LiZnSbO4 [I-4] by AM05 => volume 14.3 Å³/atom
ZrWC [P-62m] by PET-OMat-S (machine-learned potential) => volume 13.7 Å³/atom
Li3PSSe3 [Cm] by DFT (LDA) => volume 20.8 Å³/atom
ZnCdAl2Cl8 [P1] by SevenNet-l3i5+D3(BJ) (machine-learned potential) => volume 27.4 Å³/atom
CaZrGeO5 [C2/c] by DFT-PBEsol => volume 13.3 Å³/atom
Mn2PtGe [P4/mmm], under uniaxial strain of -3.6% in the [100] direction by DFT-r2SCAN => volume 14.8 Å³/atom
ScInO2ClBr [Pmm2] by MACE-MPA-0+D3(BJ) (machine-learned potential) => volume 20.0 Å³/atom
LiCuIn2TeSe3 [Cm] by DFT-HSE06 => volume 26.9 Å³/atom
BiSBr [P21/m], +0.8% biaxial strain in the (100) plane by HSE06+D3 => volume 31.2 Å³/atom; vs expt.: unstrained BiSBr (Pnma): volume = 26.00 Å³/atom (diffraction)
Mg3PtAl3Si2 [P-62m] by DFT (LDA) => volume 16.8 Å³/atom
LiAu [P4/nmm], 4 + 4 superlattice by DFT-PBEsol => volume 17.1 Å³/atom
Ti4AuGaC2 [P-6m2] by MS2 => volume 13.6 Å³/atom
ordered Si0.5Ge0.125Sn0.375 [R3m], (0001) in-plane biaxial strain of -1% by PET-OMAD-S (machine-learned potential) => volume 24.9 Å³/atom
NaCaLuH6 [P-6], -1% biaxial strain in the (0001) plane by DFT-r2SCAN => volume 10.6 Å³/atom
ZrTa2Rh9 [P-3m1] by DFT-PBEsol => volume 14.4 Å³/atom
Pd4Au [Immm] by PET-OMAD-S (machine-learned potential) => volume 15.0 Å³/atom
Au4Sn3 [I4/mmm] by DFT-PBEsol => volume 21.0 Å³/atom
SrCoS2O8 [C2/m] by PET-OMat-S (machine-learned potential) => volume 13.7 Å³/atom
Fe5Ru [Cmmm] by PET-OMat-S (machine-learned potential) => volume 12.1 Å³/atom
BaAg2PtSi [I4mm] by r2SCAN+rVV10 => volume 21.7 Å³/atom
AuGeP [P3m1] by SOGGA => volume 16.9 Å³/atom
Al3N2P [I-4m2] by PET-MAD-S 1.6 (machine-learned potential) => volume 13.2 Å³/atom
Cs2ScLuS4 [P-3m1] by PET-MAD-S 1.6+D3(BJ) (machine-learned potential) => volume 26.3 Å³/atom
BaZnS2 [R-3m] by rMS-RPBEl => volume 38.6 Å³/atom